Simulation summary

ScAl2Si (space group I-4m2) by TPSS -> atomic volume 16 Å³ per atom
ScTlTe2 (space group R-3m) by hybrid DFT (HSE06) -> atomic volume 32 Å³ per atom
Nb6WZn (space group I4/mmm) by PET-OMat-S (machine-learned potential) -> atomic volume 18 Å³ per atom
MoS3 (space group Imma) by DFT (r2SCAN) -> atomic volume 19 Å³ per atom
ZnY2Sc (space group P4/mmm) by PET-MAD-S 1.6 (machine-learned potential) -> atomic volume 26 Å³ per atom
La2AsSb (space group P4/mmm) by DFT (LDA) -> atomic volume 31 Å³ per atom
plattnerite (PbO2) by DFT (r2SCAN) -> atomic volume 14 Å³ per atom; vs experimental value: volume 13.88 Å³/atom (diffraction)
AuOCl (space group P-1) by rVV10 -> atomic volume 19 Å³ per atom; vs experimental value: AuOCl (R-3): volume 18.98 Å³/atom (diffraction)